Simulation summary

crystal; space group; system; experimental value; functional; ΔEf [eV atom⁻¹]
Li-Rh-Sn compound LiRh₂Sn; Fm3̄m; -; -; DFT-PBE; -0.55
calcium platinum silicide CaPtSi; F4̄3m; -; -; DFT (r2SCAN); -0.53
Mg-Cu-Zn compound Mg₂Cu₃Zn; R3̄m; -; -; DFT (r2SCAN); -0.18
promethium erbium chloride PmErCl₆; P6̄; -; -; DFT (r2SCAN); -2.62
warwickite BGaMgO₄; -; -; -; DFT (r2SCAN); -2.58
wurtzite InN; P63mc; -; formation enthalpy -4.8 kcal/mol (298 K); r2SCAN+rVV10; -0.15
Mg-Pt-Al compound MgPt₂Al₂; P3̄m1; -; -; DFT-PBE; -0.90
BiRhO3; Pnma; -; -; DFT (r2SCAN); -1.07
Cd₂GeS₄; I4̄2m; -; -; DFT-PBEsol; -0.51
thorium bismuth telluride ThBi₂Te; Cmcm; -; -; rev-vdW-DF2; -0.67
Cu-Hg compound CuHg₂; P4/mmm; -; -; r2SCAN+rVV10; 0.08
Sr-Pt compound SrPt; P6₃/mmc; -; -; DFT (r2SCAN); -0.91
lithium cerium cobalt phosphide LiCeCo₂P₂; P3̄m1; -; -; DFT (r2SCAN); -0.89
C14 zirconium dialuminide; -; -; formation enthalpy -169 kJ/mol (give or take 0.023, at 298 K, by solution calorimetry); DFT (r2SCAN); -0.61
behierite (tantalum borate); -; -; -; DFT (r2SCAN); -2.93
FePSe; P2₁/c; -; -; DFT (r2SCAN); -0.39
strontium lutetium aluminum oxide SrLu₂Al₂O₇; Ima2; -; -; DFT (r2SCAN); -3.45
lithium manganese sulfide LiMnS₂; P2₁/c; -; -; DFT (r2SCAN); -1.16
Ti-Tc compound Ti₄Tc; Pmmn; -; -; DFT (r2SCAN); -0.25
Li-Y-Pb compound LiYPb; P6₃mc; treated as non-magnetic; -; DFT (r2SCAN); -0.67
Cl₂I₂MgTl₂; I4/mmm; -; -; r2SCAN+rVV10; -1.34
lithium molybdenum oxide LiMoO₂; R3̄m; -; -; r2SCAN+U; -2.06
lithium gold sulfide LiAuS₂; C2/m; -; -; DFT (r2SCAN); -0.60
Mg-Ir-Al compound MgIr₂Al; Fm3̄m; -; -; DFT (r2SCAN); -0.76
Cs3Cd4As4; I4/mmm; -; -; DFT (r2SCAN); -0.47
ScRh4Al6; P-6m2; -; -; DFT (r2SCAN); -0.81
C₂LiN₄Y; Pbcn; -; -; r2SCAN+rVV10; -0.90
BaFSb; P4/nmm; -; -; r2SCAN+rVV10; -2.48
F₃Na₇Te₂; P4/mmm; -; -; DFT (r2SCAN); -2.01
magnesium aluminum germanide MgAlGe; P4/nmm; -; -; DFT (r2SCAN); -0.05
AlGePo; R3̄m; -; -; r2SCAN+rVV10; -0.17
FO₂Re; Imma; -; -; vdW-DF-cx; -1.78